| crystal | space group | case | functional | result | measured |
|---|---|---|---|---|---|
| AuMg₃Rh₄ | I4₁/amd | 2.5 GPa | DFT-r2SCAN | density of states within about 0.4 eV of the Fermi level 0.790 states/eV per atom | - |
| AuAg2Sn3 | P63/mmc | - | sX-LDA | density of states within about 0.4 eV of the Fermi level 0.324 states/eV per atom | - |
| AgAl₃Cu₂In | Amm2 | - | DFT-r2SCAN | density of states within about 0.4 eV of the Fermi level 0.345 states/eV per atom | - |
| Fe₆Ge₆Hf | P6/mmm | (101̄0) biaxial strain, ε = -1.6% | SCAN | density of states within about 0.4 eV of the Fermi level 0.524 states/eV per atom; spin polarisation near the Fermi level -15.69 %; largest spin moment on one atom 2.241 μB | unstrained Fe6Ge6Hf (P6/mmm): ordered moment 1.9 μB (for Fe, powder neutron diffraction at low temperature) |